crystal; symmetry; system; method; average volume per atom [Å^3/atom]; measured
AlCdInO4; Imma; +4.5% biaxial strain in the (001) plane; MACE-MPA-0 (machine-learned potential); 12.9; -
ordered Hf0.2Zr0.8Se2; I4/m; -; SevenNet-0 (machine-learned potential); 23.7; -
O4TiW; Pmmm; -1.5% biaxial strain in the (100) plane; PET-OMAD-S (machine-learned potential); 10.6; -
Fe5Pt3Ni4; Pm; -; PBEsol; 12.1; -
C54-Si2Ti; -; +2.4% biaxial strain in the (001) plane; PBEsol; 14.4; unstrained Si2Ti (Fddd): volume = 14.14 Å³/atom (diffraction)
AlAu3GeLa; P2/m; -; RPBE; 21.3; -
zinc-blende CdO; -; +1% biaxial strain in the (110) plane; MACE-MPA-0 (machine-learned potential); 17.2; unstrained CdO (Fm-3m): volume = 12.94 Å³/atom (diffraction)
Mo3ReS7Se; P3m1; -2% biaxial strain in the (0001) plane; PBE+D3(BJ); 16.9; -
ordered Sn0.5Ge0.5Se; R-3m; -; PBEsol; 23.8; -
ordered AlSb0.5P0.5; R3m; -; PBEsol; 24.6; -
HMoTi; Cm; -2% uniaxial strain along [001]; PBEsol; 11.0; -
Li2S7SrTa2; I4/mmm; -; PBEsol; 19.7; -
AuC2N2Na; R-3; -; MACE-MPA-0 (machine-learned potential); 18.5; -
delafossite AlAuO2; R-3m; at 1.5 GPa; PBE; 11.2; -
CGaMo2 MAX phase; P6_3/mmc; +1.2% biaxial strain in the (0001) plane; PBEsol; 13.1; -
CaO3Sn; P4mm; -; LDA; 12.9; CaO3Sn (Pm-3m): volume = 10.97 Å³/atom (diffraction)
sigma-phase AlTa2; -; -; PBEsol; 16.7; -
TiZr3O8; I4/mmm; -; SevenNet-l3i5 (machine-learned potential); 10.9; -
O2Ti(B); -; -0.8% biaxial strain in the (001) plane; PET-OMat-S (machine-learned potential); 12.1; unstrained TiO2 (P42/mnm): volume = 10.39 Å³/atom (300 K, diffraction)
Ag3Bi2Rb3; P-6m2; -; PBE; 37.8; -
ordered WS0.5Se1.5; P3m1; -1% uniaxial strain along [1-100]; vdW-DF-C09; 19.4; -
alpha-quartz SiO2; P3221; -; PBEsol; 12.9; volume = 12.56 Å³/atom (diffraction)
fluorite-type Al2Pt; Fm-3m; -; PBEsol; 17.2; volume = 17.20 Å³/atom (diffraction)
ordered Si0.5Ge0.5; P-6m2; -; PBE; 21.9; -